In the lab, WP (Pnma) shows a volume of 14.39 Å³/atom (diffraction). WP (space group I41md) was studied in DFT (PBE), where its volume equals 15 Å³/atom.
Within DFT (PBEsol), TiTaRuPt (space group Pmmm) is found to have a volume of 15 Å³/atom.
Experimentally, Ta (P-421m) has a volume of 18.44 Å³/atom (295 K, diffraction). Within EAM (force field), hcp Ta (space group P63/mmc, no. 194) (remark: doubtful: it relaxed to a cell whose proportions differ from the given one's by over 8%) is found to have a volume of 18 Å³/atom.
Within PET-OMat-S+D3(BJ) (machine-learned potential), Sn3S2Se4 (space group P-3m1, no. 164) is found to have a volume of 25 Å³/atom.
Li2TaNbO6 (space group R-3, no. 148) was studied in SevenNet-0 (machine-learned potential), where its volume equals 11 Å³/atom.
Measurements on unstrained CaMg2Sb2 (P-3m1) find a volume of 28.51 Å³/atom (diffraction). Within DFT (PBEsol), CaMg2Sb2 (space group P-3m1, no. 164) ((10-10) in-plane biaxial strain of +1.2%) is found to have a volume of 28 Å³/atom.
Experiment gives NbRu2Al (Fm-3m) at ambient pressure a volume of 14.43 Å³/atom (diffraction). Within DFT (r2SCAN), NbRu2Al (space group Fm-3m, no. 225) (under 1.5 GPa pressure) is found to have a volume of 14 Å³/atom.
Within DFT (LDA), MoPb2 (space group P6222) is found to have a volume of 21 Å³/atom.
Within PET-OMat-S (machine-learned potential), Ni2CuZn3 (space group P4/mmm, no. 123) ((110) in-plane biaxial strain of +1%) is found to have a volume of 12 Å³/atom.
Within rev-vdW-DF2, AlInCO (space group R3m, no. 160) (under 20 GPa pressure) is found to have a volume of 13 Å³/atom.
Within DFT (PBE), HgZnSeTe (space group P3m1, no. 156) is found to have a volume of 30 Å³/atom.
Within DFT (PBEsol), Ruddlesden-Popper Sr2ZrO4 (space group I4/mmm, no. 139) is found to have a volume of 15 Å³/atom.
Within DFT (PBE), ZrMoN2 (space group R-3m) is found to have a volume of 11 Å³/atom.
Within MACE-MPA-0 (machine-learned potential), MnFe4Pt2Ni3 (space group Pm, no. 6) (under uniaxial strain of -1% in the [010] direction) is found to have a volume of 13 Å³/atom.
Within revPBE, Ni3AuCu2Sn2 (space group Pm, no. 6) ((001) in-plane biaxial strain of +1.2%) is found to have a volume of 15 Å³/atom.
inverse spinel MgGa2O4 (space group Imma, no. 74) was studied in DFT (PBEsol), where its volume equals 10 Å³/atom.